Within DFT (PBEsol), trigonal In4NPAs2 (space group P3m1, trigonal) is found to have a heat of formation of 0.00 eV/atom.
Within BEEF-vdW, tetragonal YHf2Al4 (space group I4/mmm, tetragonal) (+1.6% biaxial strain in the (001) plane, other dimensions held) (remark: doubtful: the average over energy may be far from the value at the Fermi level itself, and can even change the other way) is found to have a DOS within ~0.2 eV of EF of 0.804 states/eV per atom.
Ru3Co2 (space group I4/mmm) (-1.2% uniaxial strain along [001]) was studied in DFT (PBEsol) (remark: doubtful), where its magnetization M equals 0.48 μB/atom.
rhombohedral Ga3PO7 (space group R3m, rhombohedral) was studied in DFT (PBEsol), where its volume per atom equals 11.1 Å^3/atom. Measurements on it find a volume of 11.06 Å³/atom (293 K, diffraction).
Ba2Pb4HfO8 (space group I4/mmm) (at 6 GPa) was studied in HSE06 hybrid DFT, where its calculated band gap Eg equals 1.72 eV.
trigonal MgCd2Zn3Te6 (space group P3m1, trigonal) was studied in GW (G0W0 from r2SCAN), where its calculated minimum vertical band gap equals 2.062 eV.
tetragonal ordered Al0.6Ga0.4N (space group I-4m2, tetragonal) was studied in r2SCAN meta-GGA, where its compression modulus equals 206 GPa.
Within HSE06 hybrid DFT, pyrochlore Lu2Mn2O7 (at 4 GPa) is found to have a highest spin moment of any atom of 3.010 μ_B.
Within vdW-DF3-opt2, rhombohedral CaCu4P2 (space group R-3m, rhombohedral) is found to have a calculated band gap Eg of 0.00 eV.
Mn2GeSe4 (space group I-42m) was studied in r2SCAN meta-GGA (remark: doubtful: it relaxed to a cell whose proportions differ from the given one's by over 8%), where its compression modulus equals 31 GPa.
cubic Fe3Al (space group Fm-3m, cubic) (+1% biaxial strain in the (111) plane) was studied in SCAN+rVV10 (remark: doubtful), where its volume per atom equals 12.0 Å^3/atom.
hexagonal MnAl6Sn2 (space group P-62m, hexagonal) was studied in DFT (PBEsol), where its DOS within ~0.2 eV of EF equals 0.299 states/eV per atom, its spin polarization P close to the Fermi level equals 2.64 % and its highest spin moment of any atom equals 0.631 μ_B.